Simulation summary

With MACE-MPA-0 (machine-learned potential), we obtain for tantalum vanadium hydride (TaVH) [Cm] an E_form of -0.16 eV atom⁻¹.
With DFT-PBE, we obtain for neutral aluminum on the indium site in scandium indium aluminum oxide (Sc2InAlO6) [R3] (simulation box of 40 atoms) a calculated width of the largest electronic gap close to EF of 3.696 eV and a calculated E_gap (HOMO-LUMO) of 3.696 eV.
Calculations on ScAlCTe [R3m] with MACE-MPA-0 (machine-learned potential) yield an atomic volume of 21.3 Å3/atom.
Calculations on an antimony-on-silicon substitution in Sn3SiGe4 [P-43m] (substituted fraction x = 1/4) with PBE+D3(BJ) (remark: doubtful) yield a mean density of states in a window of roughly ±0.4 eV centred on EF of 0.133 states/eV per atom.
Calculations on the (010) surface of Au-Cu-Sn compound AuCuSn2 [Imm2] (thickness t = 15.7 Å) with BLYP yield a mean density of states in a window of roughly ±0.2 eV centred on EF of 0.443 states/eV per atom.
Calculations on the (010) surface of Zn4S2SeTe [Cm] (8.1 Å film) with HSE06@PBE yield a valence band maximum below the vacuum level of 6.38 eV.
With DFT-PBEsol, we obtain for a boron-on-silicon substitution (site 1 of 4) in GeSi2N4 [Pm] (substituted fraction x = 1/8) (remark: doubtful: the moment doesn't fit the electron count, so bands are partly filled on this k-mesh) a total spin magnetic moment of the cell of 0.749 Bohr magnetons and a largest atomic spin magnetic moment of 0.144 Bohr magnetons.
Calculations on titanium cobalt nickel silicide (TiCo2NiSi5) [Imm2] with DFT-PBE yield a mean density of states in a window of roughly ±0.4 eV centred on EF of 0.390 states/eV per atom.
Calculations on a neutral vacancy on the aluminum sublattice (next to 1 Al and 3 Se) in a sheet of Al2SeS (simulation box of 36 atoms) with DFT-PBEsol (remark: doubtful) yield a vacuum work function of 5.50 eV.
Calculations on Cu substituting for Zn in a sheet of ZnGa2S4 (1 in 4) with r2SCAN+D4 yield a calculated width of the largest electronic gap close to EF of 1.020 eV and a calculated E_gap (HOMO-LUMO) of 0.000 eV.
Calculations on a manganese-on-tantalum substitution in TaSiAs [P4/nmm] (substituted fraction x = 1/8) with TPSS (remark: doubtful: it includes the strain energy of another functional's geometry) yield a ΔE_sub of 1.53 eV.
Calculations on the (100) surface of GeSi5 [Imm2] (H-terminated 3.9 Å slab) with PET-OMAD-S (machine-learned potential) yield an excess energy per unit surface area vs. the bulk and free H2 molecules of 0.163 J/m².
Calculations on a sheet of 1T-HfSe2 [P-3m1] (4 layers) with GLLB-SC yield a calculated E_gap of 1.00 eV. As measured, bulk HfSe2 (P-3m1) has a band gap of 1.1 eV.
With PBE+D3(BJ), we obtain for a sheet of 2H-tantalum disulfide [P63/mmc] (1L) a mean density of states in a window of roughly ±0.2 eV centred on EF of 0.745 states/eV per atom.
With DFT (LDA), we obtain for the (110) surface of rutile titanium dioxide [P42/mnm] (thickness t = 16.1 Å) a calculated E_gap of 1.63 eV. Measurements on bulk TiO2 (rutile, P42/mnm) find a band gap of 3.0 eV.
Calculations on lithium silver fluoride (LiAgF2) [P4/mmm] with revPBE+D3(BJ) (remark: doubtful: it includes the strain energy of another functional's geometry) yield an enthalpy of mixing ΔH_mix from the Pm-3m end members AgF and LiF of 158.1 meV atom⁻¹.
With DFT-PBEsol, we obtain for the (11-20) surface of tantalum indium selenide (TaInSe2) [P-6m2] (thickness t = 6.8 Å) a surface energy of 0.95 J/m².
Calculations on Zn4Be2Te3Se3 [Cm] with PET-OMat-S (machine-learned potential) yield a Voigt–Reuss–Hill shear modulus of 28.85 GPa, a polycrystalline Young's modulus (Hill) of 73.16 GPa, a maximum zone-centre phonon frequency ω_max of the modelled cell of 459.2 1/cm, a Hill-averaged Poisson ratio of 0.268, a polycrystalline longitudinal sound velocity of 4.216 km s⁻¹ and a transverse wave speed cT in a polycrystalline solid of 2.374 km s⁻¹.
With PET-MAD-S 1.6 (machine-learned potential), we obtain for Ta substituting for Nb in rock-salt NbC [Fm-3m] (1 in 16) a ΔE_sub of -0.21 eV.
Calculations on a neutral Zn vacancy (site 1 of 6) in Zn2SSe [Cm] (36-atom cell, from the pure elements) with PBE+rVV10L (remark: doubtful: it includes the strain energy of another functional's geometry) yield a ΔEf of 2.96 eV.
With DFT-PBE, we obtain for a neutral vacancy on the nitrogen sublattice (site 1 of 2) in lutetium yttrium nitride (Lu2YN3) [Immm] (30-atom host supercell, chemical potentials taken from the elemental phases) (remark: doubtful) a ΔEf of 3.24 eV.
With rev-vdW-DF2, we obtain for a sheet of α-molybdenum ditelluride (layer count 3) an electron affinity (EA) of 4.16 eV. Measurements on MoTe2 (P63/mmc) find an electron affinity of 4.14 eV (film, 5.6 nm, UPS valence edge combined with the Tauc gap).
Calculations on Ga2Al2SbAs3 [Cmm2] with DFT (LDA) yield a hole effective mass (harmonic mean over directions) of 0.130 m_e, a Voigt–Reuss–Hill shear modulus of 40.64 GPa, a polycrystalline Young's modulus (Hill) of 101.8 GPa, a maximum zone-centre phonon frequency ω_max of the modelled cell of 366.1 1/cm, a Hill-averaged Poisson ratio of 0.252 and a calculated Vickers hardness (empirical relation) of 6.137 GPa.
With vdW-DF2, we obtain for the (010) surface of TiGeO4 [Cmmm] (thickness t = 13.0 Å) a valence band maximum below the vacuum level of 8.03 eV.